First-principles data

triclinic InScGeSiO7 [P1] was studied in DFT-PBEsol, where its lattice parameter a equals 4.832 Å, its lattice parameter b equals 5.443 Å, its lattice parameter c equals 5.448 Å, its volumetric mass density equals 4.594 g/cm³ and its average nearest-neighbour interatomic distance equals 1.759 Å.

An atomically thin sheet of NbCrSe4 was studied in DFT-PBEsol, where its lattice parameter a equals 3.417 Å, its lattice parameter b equals 5.787 Å, its average nearest-neighbour interatomic distance equals 2.489 Å, its z_max − z_min of the atomic positions equals 3.261 Å, its shortest center-to-vertex distance in the Cr coordination polyhedron equals 2.474 Å and its longest Cr bond length in the first coordination shell equals 2.480 Å.

Within DFT-PBEsol, In2Ga2P3As [R3m] (+1.5% biaxial strain in the (0001) plane) is found to have a lattice parameter a of 4.092 Å, a lattice parameter c of 39.49 Å, a volumetric mass density of 4.670 g/cm³, an average nearest-neighbour interatomic distance of 2.447 Å, a shortest center-to-vertex distance in the As coordination polyhedron of 2.440 Å and a longest As bond length in the first coordination shell of 2.569 Å.

Within rev-vdW-DF2, hexagonal TiAlGeN [P-6m2] is found to have a lattice parameter a of 3.087 Å, a lattice parameter c of 15.93 Å, a volumetric mass density of 4.079 g/cm³, an average nearest-neighbour interatomic distance of 2.358 Å, a shortest center-to-vertex distance in the Ti coordination polyhedron of 1.911 Å and a longest Ti bond length in the first coordination shell of 1.911 Å.

orthorhombic GaAgSiO4 [I212121] (at a pressure of 3 GPa) was studied in DFT (r2SCAN), where its lattice parameter a equals 6.273 Å, its lattice parameter b equals 7.189 Å, its lattice parameter c equals 7.397 Å, its volumetric mass density equals 5.369 g/cm³, its average nearest-neighbour interatomic distance equals 1.759 Å and its ⟨d⟩ from the Ag site to its 4 NNs equals 2.289 Å.

Within DFT-PBEsol, rutile-type iridium oxide is found to have a lattice parameter a of 4.472 Å, a lattice parameter c of 3.154 Å, a volumetric mass density of 11.81 g/cm³ and an average nearest-neighbour interatomic distance of 1.953 Å. Experimentally, IrO2 (P42/mnm) has a = 4.505, c = 3.159 Å (rutile) and a density of 11.7 g/cm³ (tetragonal, 298 K).

monoclinic cesium dihydrogen phosphate (CsH2PO4) [P21/m] was studied in DFT (r2SCAN), where its lattice parameter a equals 4.918 Å, its lattice parameter b equals 6.294 Å, its lattice parameter c equals 7.882 Å, its volumetric mass density equals 3.287 g/cm³, its average nearest-neighbour interatomic distance equals 1.468 Å and its β angle of the conventional unit cell equals 107.8 deg. As measured, it has a = 7.907, b = 6.388, c = 4.888 Å (monoclinic, paraelectric room-temperature phase, 300 K, powder X-ray diffraction, on the paper's own axes) and a density of 3.304 g/cm³ (298 K).

monoclinic ordered Ge0.3125Si0.6875 [Pm] (ε_biax = -1% in the (010) plane) was studied in DFT (r2SCAN), where its lattice parameter a equals 6.644 Å, its lattice parameter b equals 3.896 Å, its lattice parameter c equals 12.69 Å, its volumetric mass density equals 3.397 g/cm³, its average nearest-neighbour interatomic distance equals 2.355 Å and its shortest center-to-vertex distance in the Ge coordination polyhedron equals 2.368 Å.

NbW3Se8 [Pmm2] (-1% biaxial strain in the (010) plane) was studied in PBE+D3(BJ), where its lattice parameter a equals 3.284 Å, its lattice parameter b equals 12.70 Å, its lattice parameter c equals 5.689 Å, its volumetric mass density equals 8.929 g/cm³, its average nearest-neighbour interatomic distance equals 2.537 Å and its shortest center-to-vertex distance in the Se coordination polyhedron equals 2.528 Å.

tetragonal Sn8Zn3Eu [I41/amd] was studied in PBE+U, where its lattice parameter a equals 12.39 Å and its lattice parameter c equals 8.446 Å.

wurtzite GaP [P63mc] (+4.5% biaxial strain in the (11-20) plane) was studied in DFT-PBEsol, where its lattice parameter a equals 3.943 Å, its lattice parameter c equals 6.600 Å, its volumetric mass density equals 3.891 g/cm³, its average nearest-neighbour interatomic distance equals 2.382 Å, its shortest center-to-vertex distance in the Ga coordination polyhedron equals 2.382 Å and its longest Ga bond length in the first coordination shell equals 2.450 Å. Experimentally, GaP (P63mc) has a = 3.842, c = 6.335 Å (nanostructure, synchrotron X-ray diffraction). Experimentally, unstrained GaP (F-43m) has a density of 4.1297 g/cm³ (single crystal, 300 K).

Within DFT-PBE, orthorhombic NiPtSi2 [Pmn21] is found to have a lattice parameter a of 3.516 Å, a lattice parameter b of 5.405 Å, a lattice parameter c of 5.844 Å, a volumetric mass density of 9.268 g/cm³, an average nearest-neighbour interatomic distance of 2.367 Å and a shortest center-to-vertex distance in the Pt coordination polyhedron of 2.362 Å.

trigonal GeSi2 [P-3m1] was studied in DFT-PBEsol, where its lattice parameter a equals 3.895 Å, its lattice parameter c equals 9.522 Å, its volumetric mass density equals 3.419 g/cm³, its average nearest-neighbour interatomic distance equals 2.363 Å, its shortest center-to-vertex distance in the Si coordination polyhedron equals 2.350 Å and its longest Si bond length in the first coordination shell equals 2.388 Å.

trigonal MoNbS4 [P-3m1] was studied in r2SCAN+D3(BJ), where its lattice parameter a equals 3.250 Å, its lattice parameter c equals 24.43 Å, its volumetric mass density equals 4.714 g/cm³, its average nearest-neighbour interatomic distance equals 2.435 Å, its shortest center-to-vertex distance in the S coordination polyhedron equals 2.418 Å and its longest S bond length in the first coordination shell equals 2.453 Å.

Within DFT-PBE, TaNbN2 [Pmm2] (Pmm2 order with 17% unlike pairs) is found to have a lattice parameter a of 2.891 Å, a lattice parameter b of 2.957 Å, a lattice parameter c of 15.36 Å, a volumetric mass density of 11.46 g/cm³ and an average nearest-neighbour interatomic distance of 2.232 Å.

Within DFT-PBEsol, rhombohedral ordered Ge1.5Si1.5N4 [R3] is found to have a lattice parameter a of 9.373 Å, a lattice parameter c of 5.755 Å, a volumetric mass density of 4.712 g/cm³ and an average nearest-neighbour interatomic distance of 1.765 Å.

Within rVV10, trigonal Ta2WNbS3Te3Se2 [P3m1] (ε_biax = -2% in the (0001) plane) is found to have a lattice parameter a of 3.427 Å, a lattice parameter c of 26.59 Å, a volumetric mass density of 7.831 g/cm³, an average nearest-neighbour interatomic distance of 2.605 Å, a shortest center-to-vertex distance in the W coordination polyhedron of 2.580 Å and a longest W bond length in the first coordination shell of 2.751 Å.

monoclinic HfSnSiO6 [P2] (at a pressure of 3 GPa) was studied in DFT-PBEsol, where its lattice parameter a equals 5.452 Å, its lattice parameter b equals 6.291 Å, its lattice parameter c equals 5.667 Å, its volumetric mass density equals 4.056 g/cm³, its average nearest-neighbour interatomic distance equals 1.750 Å and its shortest center-to-vertex distance in the Sn coordination polyhedron equals 1.918 Å.

Within DFT-PBE, Co2Ag2Cd9 [Fmm2] is found to have a lattice parameter a of 14.01 Å, a lattice parameter b of 14.17 Å and a lattice parameter c of 10.21 Å.

Within DFT-PBEsol, orthorhombic NiPd3FeMn3 [Imm2] (uniaxial strain ε = +1.5% along [100]) (remark: not the ground state) is found to have a lattice parameter a of 3.984 Å, a lattice parameter b of 3.935 Å, a lattice parameter c of 13.81 Å, a volumetric mass density of 9.186 g/cm³, an average nearest-neighbour interatomic distance of 2.593 Å and a shortest center-to-vertex distance in the Mn coordination polyhedron of 2.579 Å.

orthorhombic CoMg3F8 [Cmmm] was studied in DFT-PBEsol, where its lattice parameter a equals 6.547 Å, its lattice parameter b equals 6.568 Å, its lattice parameter c equals 6.157 Å, its volumetric mass density equals 3.560 g/cm³, its average nearest-neighbour interatomic distance equals 1.988 Å and its shortest center-to-vertex distance in the F coordination polyhedron equals 1.981 Å.

ReSTe [P-6m2] (at 6 GPa) was studied in PBE+D3(BJ), where its lattice parameter a equals 3.225 Å, its lattice parameter c equals 12.21 Å, its volumetric mass density equals 10.44 g/cm³, its average nearest-neighbour interatomic distance equals 2.539 Å, its shortest center-to-vertex distance in the Re coordination polyhedron equals 2.385 Å and its longest Re bond length in the first coordination shell equals 2.693 Å.

orthorhombic NiAg2Ir [Pmm2] (at a pressure of 12 GPa) was studied in DFT-PBEsol, where its lattice parameter a equals 2.653 Å, its lattice parameter b equals 4.353 Å, its lattice parameter c equals 4.725 Å, its volumetric mass density equals 14.20 g/cm³, its average nearest-neighbour interatomic distance equals 2.626 Å and its ⟨d⟩ from the Ir site to its 12 NNs equals 2.677 Å.

Within PBE+U, orthorhombic lithium gadolinium fluoride (LiGdF4) [Cmcm] is found to have a lattice parameter a of 10.61 Å, a lattice parameter b of 8.416 Å and a lattice parameter c of 7.087 Å.